Formula  Symmetry  System  Theory  Remark  Result  measured
Si₃N₄ (silicon nitride)  -  (0001)-oriented film, ≈7 Å thick, N → Sb substitution at the outermost N sites  rev-vdW-DF2  -  computed smallest direct gap 1.565 eV  -
TiPtNiAl₃  Amm2, no. 38  -  SevenNet-l3i5 (machine-learned potential)  doubtful: it relaxed to a cell whose proportions differ from the given one's by over 8%  volume 14.2 Å³ per atom  -
Ti  Fm-3m  (110) surface, 8.6 Å film  GGA-PBEsol  -  work function 3.37 eV  Ti (P63/mmc): work function 4.33 eV (clean surface in vacuum)
As₃SbSe₂Te₄  Pm, no. 6  -  GGA-PBEsol  doubtful  lattice constant b 4.023 Å; lattice constant c 9.742 Å  -
ScGe2SbS5  P3m1  -  DFT-LDA  doubtful: it includes the strain energy of another functional's geometry  formation energy -0.86 eV per atom  -
GeO₂ (germanium dioxide)  C222₁, no. 20  (110) facet, 13.2 Å thick film  GGA-PBEsol  -  ionization potential 7.01 eV  -
hexagonal gallium nitride  -  Mn_{Ga}, substituted fraction x = 1/18  GGA-PBEsol  -  lattice constant a 3.184 Å; lattice constant c 5.195 Å; mean distance from the doped site to its 4 nearest neighbours 1.960 Å; change in volume per atom 0.195 %  -
LaI₃ (lanthanum iodide)  R-3, no. 148  -  PET-OMat-S+D3(BJ) (machine-learned potential)  -  volume 46.1 Å³ per atom  -
rorisite (CaFCl)  P4/nmm, no. 129  Cs_{Ca}, substituted fraction x = 1/8  GGA-PBEsol  -  net spin moment of the cell 0.999 μB; largest spin moment on one atom 0.186 μB  -
ordered Ge₀.₅Si₀.₅O₂  Cmmm, no. 65  (010) facet, 6.1 Å thick film  SevenNet-0 (machine-learned potential)  -  surface energy 0.72 J/m²  -
ordered In₀.₅Ga₀.₅AlO₃  R3, no. 146  V_{Al} (q = 0) (site 2 of 2), 40-atom supercell  GGA-PBE  -  mean outward shift of the defect site's first shell of neighbours 0.280 Å; largest shift of a host atom 0.419 Å  -
ordered Mg₀.₅Cd₀.₅Te  R3m, no. 160  (11-20) facet, 9.3 Å thick film  r²SCAN+rVV10  -  electron affinity 3.59 eV  -
ZrTaC₂  R-3m, no. 166  (10-10) facet, 5.6 Å thick film  GGA-PBEsol  -  surface energy 3.87 J/m²  -
GeBi2Te4  R3m  -  DFT-LDA  -  elastic constant C33 55.39 GPa; elastic constant C44 37.94 GPa  -
LaAlO₃ (lanthanum aluminate)  I4/mcm, no. 140  -  GGA-PBE  -  volume 11.1 Å³ per atom  LaAlO3 (Pm-3m): volume 11.11 Å³/atom (diffraction)
MnP-type PtGe  Pnma  (001) surface, 12.1 Å film  DFT-LDA  -  surface energy 1.50 J/m²  -